According to PBE, a sheet of molybdenum disulfide (+1.5% in-plane biaxial strain) has an electron affinity (EA) of 4.31 eV.
At the LDA level, NaLiSe (F4̄3m, cubic) shows an electron effective mass m* of 0.25 m_0.
At the LAK level, ordered Sn₀.₂₅Si₀.₇₅ (R3̄m, rhombohedral) shows an average DOS within approximately ±0.4 eV of the Fermi level of 0.039 states/eV per atom.
According to r²SCAN+D3(BJ), ordered GaTe₀.₇₅S₀.₂₅ (Cm, monoclinic) has a V/N of 28.2 Å^3/atom.
At the PET-MAD-S 1.6 (machine-learned potential) level, Ti₂WMoS₈ (Pmm2, orthorhombic) (remark: doubtful: it includes the strain energy of another functional's geometry) shows a formation energy of -1.11 eV per atom.
According to PBEsol, the neutral N vacancy in Zr₂CN (R3̄m, rhombohedral) (28-site supercell) has an average DOS within approximately ±0.4 eV of the Fermi level of 0.244 states/eV per atom.
At the PBEsol level, Cd2Zn2SnGeO8 (Pmm2) shows a density of 6.497 g/cm³, a mean nearest-neighbour distance of 1.992 Å, an a-axis length of 3.192 Å, a lattice constant b of 6.115 Å, a cell parameter along the c axis of 8.838 Å and a mean separation ⟨d⟩ between tin and its 6 closest neighbors of 2.103 Å.
At the HSE06@PBE level, the ordered GaP₀.₅As₀.₅(100) surface (P4̄m2, tetragonal) (t_film = 17.7 Å) shows an electron affinity (EA) of 3.87 eV.
According to PBEsol, Mg3ZnF8 (Immm) has an electron effective mass m* of 0.52 m_0.
According to PBEsol, a sheet of ordered W₀.₅Mo₀.₅Te₂ has an average DOS within approximately ±0.4 eV of the Fermi level of 0.255 states/eV per atom.
According to PET-OMAD-S (machine-learned potential), Al₄SbPAs₂ (Pm, monoclinic) has a Voigt–Reuss–Hill shear modulus of 33.45 GPa, an isotropic Young's modulus in the Voigt–Reuss–Hill (VRH) scheme of 85.65 GPa, a frequency of the highest optical mode at Γ in the computed cell of 390.8 1/cm, a ΔE_mix vs. Pmc21 Al₂PAs and Pmc21 Al₂SbAs of 24.50 meV/atom, a Poisson's ratio from the Hill-averaged bulk and shear moduli of 0.280 and an empirically predicted hardness HV of 5.051 GPa.
At the PBEsol level, BST50 (R3m, rhombohedral) shows an a-axis length of 5.578 Å, a cell parameter along the c axis of 13.70 Å, a density of 5.624 g/cm³, a mean nearest-neighbour distance of 2.059 Å and a mean separation ⟨d⟩ between titanium and its 6 closest neighbors of 1.977 Å.
According to PBE, the sodium yttrium chloride(112̄0) surface (R3̄, rhombohedral) (t_film = 14.1 Å) (remark: doubtful: it includes the strain energy of another functional's geometry) has a surface energy σ of 0.28 J/m².
At the LDA level, the ordered Sc₀.₅Al₀.₅N(112̄0) surface (R3̄m, rhombohedral) (t_film = 9.2 Å) shows an electron affinity (EA) of 3.21 eV.
According to PBE, Cl at the O position (site 3 of 3) in tantalum pentoxide (Cmmm, orthorhombic) (site fraction 1/20) has a substitutional energy of 3.47 eV.
At the PET-MAD-S 1.6 (machine-learned potential) level, ordered PbS₀.₅Se₀.₅ (R3̄m, rhombohedral) shows a formation energy of -0.69 eV per atom.
According to PET-OMat-S (machine-learned potential), Sb at the S position (next to 1 Mg and 3 Zn) in Mg₂CdZnS₄ (R3m, rhombohedral) (site fraction 1/16) has a substitutional energy of 2.84 eV.
According to PBEsol, a sheet of Bi2S3 has an ionization energy of 6.52 eV.
At the r2SCAN level, Nb substituting for Ta in TiTaAl6 (Cmmm) (1 in 4) shows an a-axis length of 5.409 Å, a lattice constant b of 8.559 Å, a cell parameter along the c axis of 5.408 Å, an average nearest-neighbor distance at the 12-coordinate dopant site of 2.817 Å and a lattice volume change on a per-atom basis of 0.087 %.
At the r2SCAN level, P substituting for C in Al2CO (P-6m2) (1 in 8) shows a theoretical maximum gap around the Fermi energy of 0.736 eV and a theoretical E_LUMO − E_HOMO of 0.301 eV.
When bulk RuSi (P213) is measured, the band gap is 0.26 eV (electrical transport). At the r2SCAN level, the CsCl-type ruthenium monosilicide(110) surface (t_film = 6.1 Å) shows a theoretical bandgap energy of 0.00 eV.
According to PBE, Ga₈P₆AsSb (Cm, monoclinic) has a formation energy of -0.35 eV per atom.
According to PBE, the ordered Cd₀.₅Zn₀.₅Te(112̄0) surface (P3m1, trigonal) (t_film = 9.0 Å) has an electron affinity (EA) of 3.69 eV.
According to LDA, MoSn₂ (P6₂22, hexagonal) has an a-axis length of 5.142 Å and a cell parameter along the c axis of 7.353 Å.
Experiment gives TiO2 (phase not stated) an electron affinity of 4.1 eV (from conduction band minimum versus vacuum). According to HSE06, the titanium dioxide-II(001) surface (t_film = 4.9 Å) has an electron affinity (EA) of 4.02 eV.
As measured, SnO2 (P42/mnm) has an electron affinity of 4.8 eV. At the PBEsol level, the rutile tin dioxide(001) surface (P4₂/mnm, tetragonal) (t_film = 6.4 Å) shows an electron affinity (EA) of 6.11 eV.
According to PBE, the ordered Ge₀.₅Si₀.₅O₂(100) surface (Pmn2₁, orthorhombic) (t_film = 5.6 Å) has an ionization energy of 8.03 eV.
According to LDA, Ag₆Cr₂O₈BrCl (P4mm, tetragonal) (remark: doubtful: the cell and its end members may not have kept one structure) has a ΔE_mix vs. P4/nmm Ag₃CrO₄Cl and P4/nmm Ag₃CrO₄Br of 0.697 meV/atom.
At the r2SCAN level, a neutral Pb-on-Ti antisite in tetragonal PbTiO3 (P4mm) (30-atom cell, from the pure elements) (remark: doubtful: it includes the strain energy of another functional's geometry) shows an energy of formation of 8.30 eV.
At the PBEsol level, NbWMo (Fmm2, orthorhombic) shows an a-axis length of 3.175 Å, a lattice constant b of 4.513 Å, a cell parameter along the c axis of 13.48 Å, a density of 12.82 g/cm³, a mean nearest-neighbour distance of 2.715 Å and a shortest interatomic contact of 2.693 Å.
According to PBE, the SrCaSn(010) surface (Pnma, orthorhombic) (t_film = 10.3 Å) (remark: doubtful: it includes the strain energy of another functional's geometry) has a surface energy σ of 0.68 J/m².
At the LDA level, the zirconium diphosphide(010) surface (Pnma, orthorhombic) (t_film = 5.2 Å) (remark: doubtful: it includes the strain energy of another functional's geometry) shows a surface energy σ of 1.60 J/m².